Simulation summary

compound	symmetry	system	theory	remark	result	expt.
HfTi$_{5}$In$_{6}$	No. 71	-	SevenNet-l3i5 (machine-learned potential)	without LO-TO splitting	top zone-centre optical mode 203 cm^-1	-
Ba3SrTa2O9	P-3m1	-	r2SCAN+rVV10	-	ΔE$_{f}$ -3.37 eV/atom	-
KPbF$_{2}$Br	No. 63	-	r²SCAN	-	average volume per atom 22.7 Å³ per atom	-
Sr2Sn2Bi	Cmmm	(110) surface, 4.4 Å film	HSE06	-	theoretical band-gap energy 0.00 eV	-
NaAuGe	No. 44	Zn$_{Au}$ defect, 1 out of 8	vdW-DF2	-	average DOS within approximately ±0.4 eV of the Fermi level 0.257 states/eV per atom	-
Sn$_{2}$InSbTe$_{5}$	No. 36	-	r2SCAN-L	-	theoretical band-gap energy 0.86 eV	-
AgCu$_{2}$I$_{2}$Br$_{2}$	No. 35	-	HSE06	-	average DOS within approximately ±0.4 eV of the Fermi level 0.539 states/eV per atom	-
Mg$_{4}$SnSb	No. 123	Sb$_{Sn}^{×}$ defect, 48-atom cell, chemical potentials of the pure elements	MACE-MPA-0 (machine-learned potential)	-	formation enthalpy 0.20 eV	-
Sr3Sc2Cu2O5Se2	I4/mmm	Bi substituting for Se, 1 in 4	r²SCAN	-	substitutional energy 2.61 eV	-
GdP	Fm-3m	(001) surface, 11.3 Å film	PBEsol	-	average DOS within approximately ±0.2 eV of the Fermi level 0.087 states/eV per atom; largest local spin magnetic moment μ$_{spin}$ 6.803 μB	-
PtGe$_{2}$	No. 225	-	r²SCAN	-	average volume per atom 18.1 Å³ per atom	PtGe2 (Pnnm): volume 17.39 Å³/atom (diffraction)
Ge$_{2}$Si$_{2}$C	No. 44	Al$_{Si}$ defect (site 1 of 4), 1 out of 20	PBEsol	doubtful: it relaxed to a cell whose proportions differ from the given one's by over 8%	substitutional energy 0.51 eV	-
Ca2Zn4Ga3Al	C222	Ge substituting for Ga (5-fold site), 1 in 9	AM05	-	average DOS within approximately ±0.4 eV of the Fermi level 0.307 states/eV per atom	-
Ti$_{4}$AlN$_{3}$ MAX phase	-	Pb$_{Ti}$ defect (6-fold site), doped with 4.17% lead	r²SCAN	-	unit cell dimension a 3.007 Å; lattice parameter c 23.71 Å; average bond length at the dopant site (6 nearest neighbors) 2.376 Å; volumetric strain based on volume per atom 3.145 %	-
BaYB$_{12}$	No. 225	K$_{Ba}$ defect, 1 out of 4	r²SCAN	-	unit cell dimension a 8.333 Å; average bond length at the dopant site (24 nearest neighbors) 3.053 Å; volumetric strain based on volume per atom -0.475 %	-
RbPb$_{2}$Br$_{5}$	No. 140	F$_{i}^{×}$ defect, 32 atoms/cell	PBEsol+D3(BJ)	-	theoretical maximum gap around the Fermi energy 2.729 eV; theoretical HOMO-LUMO gap 0.000 eV	undoped RbPb2Br5 (tetragonal (NH4)Pb2Br5 type, I4/mcm): optical gap 3.36 eV (powder, 300 K, diffuse reflectance UV-Vis)
In2BiTe	Cmcm	(001) surface, 12.3 Å film	r²SCAN	-	EA 4.05 eV	-
Ta2Mo3	I4/mmm	neutral Mo-on-Ta antisite, 25-atom cell	r²SCAN	doubtful: the result may have an error that comes from the set-up or the analysis	average displacement of first-nearest-neighbor atoms away from the defect site -0.010 Å	-
RhPd$_{14}$Ag	No. 38	-	r²SCAN	doubtful	average DOS within approximately ±0.4 eV of the Fermi level 1.266 states/eV per atom; degree of spin polarisation around E$_{F}$ -35.67 %	-
CaIr$_{4}$Zn$_{8}$	No. 139	-	HSE06	-	elastic tensor component C$_{33}$ 281.8 GPa; elastic tensor component C$_{44}$ 67.54 GPa; ν$_{VRH}$ 0.293	-
ZrRuSb	No. 216	-	PBEsol	-	average volume per atom 20.5 Å³ per atom	-
D019 Fe$_{3}$Sn	No. 194	Si$_{Sn}$ defect, doped with 25% silicon	r²SCAN	-	average DOS within approximately ±0.4 eV of the Fermi level 0.552 states/eV per atom; degree of spin polarisation around E$_{F}$ -32.44 %; net spin magnetization integrated over the cell 31.24 μB; largest local spin magnetic moment μ$_{spin}$ 2.761 μB	-
NiPd3Au3Al	C2/c	-	EAM (force field)	doubtful: it relaxed to a cell whose proportions differ from the given one's by over 8%	transverse sound velocity v$_{t}$ of the polycrystalline aggregate 1.725 km s⁻¹; Debye temperature (elastic) 232.9 K	-
Fe7B3	P63mc	-	r²SCAN	-	unit cell dimension a 7.191 Å; lattice parameter c 4.273 Å	-
Pd$_{5}$SnTeSe	No. 65	-	PET-OMat-S (machine-learned potential)	doubtful: it includes the strain energy of another functional's geometry	formation energy referenced to the I4/mmm phases of Pd$_{5}$SnTe$_{2}$ and Pd$_{5}$SnSe$_{2}$ -3.581 meV atom⁻¹	-
SrScAs	P4/nmm	(101) surface, 11.6 Å film	r2SCAN+SOC	doubtful: it includes the strain energy of another functional's geometry	surface energy 0.74 J/m2	-
Rh5Ge3	-	(100) film, about 14 Å thick, with Au for the outermost Rh	HSE06	-	work function Φ 4.52 eV	-
ordered AlAs$_{0.875}$Sb$_{0.125}$	No. 8	Ge$_{Al}$ defect (site 5 of 8), 1 out of 16	r²SCAN	-	unit cell dimension a 13.48 Å; lattice constant b 4.078 Å; lattice parameter c 14.08 Å; average bond length at the dopant site (4 nearest neighbors) 2.558 Å; volumetric strain based on volume per atom 0.731 %	-
Bi$_{3}$Te$_{2}$S	No. 164	Zn$_{Bi}$ defect (next to 3 Bi), doped with 5.56% zinc	SCAN0	doubtful	net spin magnetization integrated over the cell 0.000 μB; largest local spin magnetic moment μ$_{spin}$ 0.000 μB	-
NbNi$_{3}$	No. 194	(0001) surface plane, 6.4 Å thin film	HSE06	-	theoretical band-gap energy 0.00 eV	-
TiCoSn	No. 194	(11$\bar{2}$0) surface plane, 8.8 Å thin film	r2SCAN+rVV10	-	surface energy 1.86 J/m2	-
Mg$_{3}$Zr$_{4}$	No. 176	(0001) surface plane, 12.4 Å thin film	HSE06	-	work function Φ 4.04 eV	-